When rock-salt KCl [Fm-3m] is calculated with DFT-PBE, the volume is 32 Å³ per atom. Experiment gives KCl (Fm-3m) a volume of 30.94 Å³/atom (diffraction).
We ran DFT-r2SCAN on Pb5S2Se2Te [I-4m2, #119] (at 1 GPa) (remark: doubtful: the gap is so narrow that the bands may be crossed or inverted) and found that its calculated bandgap energy is 0.1 eV.
We ran DFT-PBEsol on ZnSiO3 [Imm2, #44] (+2.4% biaxial strain in the (100) plane, other dimensions held) and found that its mean NN distance is 1.862 Å, its minimum first-shell distance around O is 1.801 Å and its d_max from O to its first coordination shell is 2.037 Å.
When ordered Ta0.25Nb0.75 [Fm-3m, #225] is calculated with DFT-r2SCAN, the volume is 18 Å³ per atom.
We ran DFT (LDA) on RuFe3C4 [R3, #146] (-2.25% biaxial strain in the (11-20) plane) and found that its ΔE vs. the undeformed cell is 13.78 meV per atom and its avg. in-plane stress (+ = tension) is -11.98 GPa.
We ran DFT-r2SCAN on a two-dimensional structure of CuNiO4 and found that its net magnetization is 0.2 μB per atom.
When TaMoS2Se2 [P3m1] is calculated with PBE+D3(BJ), the mass per unit volume is 7.162 g/cm³, the mean NN distance is 2.477 Å, the lattice parameter a is 3.290 Å, the length of lattice vector c is 12.34 Å and the average distance from the Ta site to its 6 nearest neighbors is 2.516 Å.
When WC-type VC (-2% biaxial strain in the (0001) plane) is calculated with DFT-PBEsol, the net magnetization is 0.2 μB per atom.